DFT results

Al1 Mg1 Ni2 (P4/mmm, tetragonal) was studied in DFT (r2SCAN), where its volume equals 13 Å³/atom.
CaAgPtGe2 (I-4m2) was studied in DFT (r2SCAN), where its density of states within about 0.2 eV of the Fermi level equals 0.422 states/eV per atom, its Drude plasma energy (mean over directions) equals 5.394 eV, its Drude plasma energy (in the basal plane) equals 5.005 eV, its Drude plasma energy (along c) equals 6.099 eV, its resistivity times mean free path, ρλ (mean over directions) equals 12.85 10⁻¹⁶ Ω m² and its resistivity times mean free path, ρλ (in the basal plane) equals 13.92 10⁻¹⁶ Ω m².
Ti2Pt2GeSn (R3m) was studied in DFT (r2SCAN), where its hole mass (harmonic mean over directions) equals 0.691 m_e.
In1 Sr3 (P4/mmm, tetragonal) was studied in DFT (PBEsol), where its bulk modulus equals 18 GPa.
Within DFT-LDA, Ir2 La1 Ti2 (Fmmm, orthorhombic) is found to have a density of states within about 0.4 eV of the Fermi level of 0.904 states/eV per atom.
Ag1 O2 Sc1 (P6_3/mmc, hexagonal) was studied in DFT (PBEsol), where its lowest optical phonon at the zone centre (negative if imaginary) equals 38.00 cm⁻¹, its mean lattice thermal conductivity at 300 K equals 20.67 W/(m K), its lattice thermal conductivity across the c axis at 300 K equals 16.89 W/(m K), its lattice thermal conductivity along the c axis at 300 K equals 28.23 W/(m K) and its mean lattice thermal conductivity at 300 K with a single isotope of each element equals 20.75 W/(m K).
Ba2 Ge1 Sn1 (Amm2, orthorhombic) was studied in DFT (PBEsol), where its formation energy equals -0.7 eV/atom.
Ba1 Lu2 O3 (P-3m1, trigonal) was studied in DFT (r2SCAN), where its elastic constant C33 equals 148.1 GPa, its elastic constant C44 equals 65.51 GPa, its Poisson's ratio (Hill average) equals 0.185, its longitudinal speed of sound in a polycrystal equals 4.140 km/s, its transverse speed of sound in a polycrystal equals 2.575 km/s and its elastic Debye temperature equals 339.3 K.
F6 Ga1 Y1 (Fm-3m, cubic) (+2% biaxial strain in the (001) plane, other dimensions held) was studied in hybrid DFT (HSE06), where its calculated smallest direct gap equals 8.694 eV.
Ag2 Ga1 In1 Se4 (I-4, tetragonal) (on the lattice of Ag2InGaS4) was studied in RS-DDH+SOC, where its calculated band gap equals 1.3 eV. Measurements on unstrained AgGa0.5In0.5Se2 (alloy, I-42d) find a band gap of 1.4 eV (optical transmission edge).
Within DFT (r2SCAN), CaNiCu2 (R3m) is found to have a formation energy of -0.1 eV/atom.
Within PET-OMat-S (machine-learned potential), Al1 Ga1 Zr6 (P-6m2, hexagonal) (remark: without LO-TO splitting) is found to have a highest zone-center phonon of 258 cm-1.
Within PET-OMat-S (machine-learned potential), Co1 Ni1 Zn1 Zr1 (F-43m, cubic) (+0.5% uniaxial strain along [111]) is found to have a volume of 14 Å³/atom.
As1 Ba2 Mg4 P2 Sb1 (I4mm, tetragonal) was studied in DFT (PBEsol), where its elastic constant C44 equals -1.98 GPa.
Within DSH, Al1 S2 Tl1 (I-4m2, tetragonal) is found to have a calculated band gap of 2.5 eV.
Within PBEsol+DMFT, Co1 Ir1 Mo1 W1 (Pmmm, orthorhombic) is found to have a largest lasting moment of a d shell in the paramagnet of 0.151 μB, a largest instantaneous moment of a d shell of 1.736 μB and a mass enhancement of the quasiparticles of 1.201.
Within SevenNet-0 (machine-learned potential), Ca2AgIn (Fm-3m) is found to have a formation energy of -0.4 eV/atom.
Within hybrid DFT (HSE06), Fe1 Ge1 Ir1 Rh1 (F-43m, cubic) (remark: doubtful: the cells may be in different spin or electronic states, so their differences needn't come from the stated change) is found to have a lowest optical phonon at the zone centre (negative if imaginary) of -194.7 cm⁻¹.
Cu1 F1 Sb1 Sr1 (P4/nmm, tetragonal) was studied in PET-MAD-S 1.6 (machine-learned potential), where its bulk modulus equals 56 GPa.
Within r2SCAN+SOC, ZrIr2In (Pmmm) is found to have a calculated band gap of 0.0 eV.
Br1 Cl1 I2 Se2 (P1, triclinic) was studied in DFT-LDA (remark: doubtful: it includes the strain energy of another functional's geometry), where its energy of mixing from SeICl and SeIBr in the P1 structure equals -1.581 meV/atom.
As1 Bi1 La3 Sb1 (C2/c, monoclinic) was studied in hybrid DFT (HSE06), where its density of states within about 0.4 eV of the Fermi level equals 0.098 states/eV per atom and its energy of mixing from La3SbAs2 and La3SbBi2 in the Immm structure equals 16.40 meV/atom.
Within SOGGA11, Ga1 Mn1 Si1 (P4/nmm, tetragonal) is found to have a volume of 13 Å³/atom.
Within DFT (PBEsol), AlSiCN (P3m1) (+2.4% biaxial strain in the (0001) plane) is found to have a calculated smallest direct gap of 3.881 eV.